At the PET-OMAD-S (machine-learned potential) level, WCd₃N₄ (space group I-42m) shows a bulk modulus B of 126 GPa.

At the r²SCAN level, AgCuAl4 (space group R-3m) (on the lattice of RuCuAl4) shows a resistivity ρ at 300 K of 6 μΩ cm.

At the r²SCAN level, Zn₃PI₃ (space group Pm) (ε_[100] = -1.2%, uniaxial) shows a static dielectric constant ε0 of 9.

At the SOGGA level, SrLiAs (space group P4/nmm) shows an average volume per atom of 23 Å3/atom. Experiment gives SrLiAs (Pnma) a volume of 23.13 Å³/atom (295 K, diffraction).

According to PBEsol, BiTaNa₂O₆ (space group R3) (at 8 GPa) has a ⟨ε∞⟩ of 5.496, a directionally averaged long-wavelength refractive index of 2.344 and a double refraction (ne − no) of 0.025.

According to PET-OMat-S (machine-learned potential), IrRu2 (space group I4/mmm) has an average volume per atom of 14 Å3/atom.

According to HISS, Ba2BiTaO6 (space group R-3) (-1% biaxial strain in the (10-10) plane) (remark: doubtful: the cells may differ in a second way, such as a distortion that only some of them made, so their differences needn't come from the stated change) has a calculated minimum direct band gap of 3.990 eV. In experiments on Ba2BiTaO6 (R-3), the band gap is 3.2 eV (film, 40 nm, optical absorption).

According to r²SCAN, WAs₂ (space group P6₃/mmc) has a mass density of 9.590 g cm⁻³, a mean distance to the closest neighbouring atom of 2.458 angstrom, a unit-cell edge length a of 3.503 angstrom, a c-axis lattice parameter of 10.88 angstrom and a mean distance between the tungsten site and the 6 closest atoms of 2.521 angstrom.

According to MACE-MPA-0 (machine-learned potential), Au3In (space group Pmmn) (-0.75% biaxial strain in the (001) plane) has an E_strain of 0.469 meV atom⁻¹ and a mean in-plane stress (negative in compression) of -0.530 GPa.

According to BLYP, CdPb3S4 (space group Pm-3m) has a bulk modulus B of 48 GPa.

At the TM level, WTa (space group P2₁/m) shows an average volume per atom of 17 Å3/atom.

According to PET-MAD-S 1.6 (machine-learned potential), ZnCdLi₂Sb₂ (space group R3m) has an average volume per atom of 23 Å3/atom.

At the LDA level, MoInO₄F (space group C2/m) (at 6 GPa) shows a calculated band gap of 3.1 eV.

According to r²SCAN, Pt₃Ti₂ (space group C2/m) has a unit-cell edge length a of 8.740 angstrom, a unit-cell edge length b of 3.895 angstrom, a c-axis lattice parameter of 6.118 angstrom, a mass density of 14.72 g cm⁻³, a mean distance to the closest neighbouring atom of 2.680 angstrom and a β angle of the conventional unit cell of 132.5 degrees.

At the MACE-MPA-0 (machine-learned potential) level, Ti6BP2 (space group P-62m) shows a G_Hill of 95.03 GPa, an E_Hill of 239.2 GPa, an elastic tensor component C11 of 273.4 GPa, an elastic tensor component C12 of 117.5 GPa, an elastic tensor component C13 of 104.0 GPa and an elastic tensor component C33 of 286.9 GPa.

At the HSE06 level, TaTl₃S₄ (space group I-43m) (remark: without LO-TO splitting) shows a highest phonon wavenumber at q = 0 (without LO–TO splitting) of 435 cm^-1.

At the HSE06 level, Mg2GeO4 (space group Fd-3m) shows a calculated band gap of 5.3 eV. As measured, Mg2GeO4 (spinel, Fd-3m) has an optical gap of 5.1 eV (film, spectroscopic ellipsometry).

At the PBEsol level, Hg₂Cd₂SSeTe₂ (space group Amm2) shows an average volume per atom of 30 Å3/atom.

At the r²SCAN level, Cr₅V₃ (space group P4/mmm) (remark: without LO-TO splitting) shows a highest phonon wavenumber at q = 0 (without LO–TO splitting) of 356 cm^-1.

According to HSE06, BiYO₄ (space group P2/c) has a calculated minimum direct band gap of 2.224 eV and a hole effective mass mh* harmonically averaged over directions of 2.445 m_0.

At the PBEsol+D3(BJ) level, chalcopyrite AgAlS2 (space group I-42d) (+1.2% biaxial strain in the (001) plane) shows a calculated band gap of 2.1 eV. Experiment gives unstrained AgAlS2 (I-42d) a band gap of 3.13 eV (single crystal, room-temperature gap).

According to PBEsol, SnTiSe₂Te₂ (space group C2/m) has an average volume per atom of 27 Å3/atom.

At the r²SCAN level, In₂Zr₂Sc₄ON (space group I4/mmm) (remark: without LO-TO splitting) shows a highest phonon wavenumber at q = 0 (without LO–TO splitting) of 511 cm^-1.

At the vdW-DF2 level, RhSn2 (space group Fm-3m) shows an elastic tensor component C44 of 17.12 GPa, a polycrystalline Poisson's ratio ν (Hill average) of 0.363, a longitudinal acoustic velocity (polycrystalline average) of 3.489 km s⁻¹, an aggregate shear-wave velocity VS of 1.615 km s⁻¹ and a θD from elastic constants of 186.3 K.

At the SevenNet-0 (machine-learned potential) level, BiAgO₂ (space group C2/m) shows a formation energy per atom of -0.8 eV/atom.

At the PET-OMAD-S (machine-learned potential) level, In4NAs2P (space group R3m) shows a formation energy per atom of 0.0 eV/atom.

At the r²SCAN level, PdZrBa₂O₆ (space group Fm-3m) shows an average volume per atom of 14 Å3/atom.

At the PBEsol level, ZnIrBa₂O₆ (space group Fm-3m) (+1% (001) biaxial strain) (remark: not the ground state) shows a net spin moment of 0.3 μ_B/atom.

According to r2SCAN+rVV10, massicot (PbO) (-0.5% (100) biaxial strain) (remark: without LO-TO splitting) has a highest phonon wavenumber at q = 0 (without LO–TO splitting) of 442 cm^-1.

According to PBEsol, Ru₂SrP₂ (space group Fmmm) has a density of states within about 0.4 eV of the Fermi energy of 0.345 states/eV per atom and an ω_max(Γ) of the simulation cell of 409.6 cm^-1.

At the MS-B86bl level, AuKICl (space group Cm) shows an enthalpy of mixing ΔH_mix from the R-3m end members KAuCl₂ and KAuI₂ of 6.477 meV atom⁻¹.

At the vdW-DF3-opt1 level, T′-phase CuLa₂O₄ (+1% (001) biaxial strain) shows an average volume per atom of 14 Å3/atom. Measurements on unstrained CuLa2O4 (Cmce) find a volume of 13.63 Å³/atom (diffraction).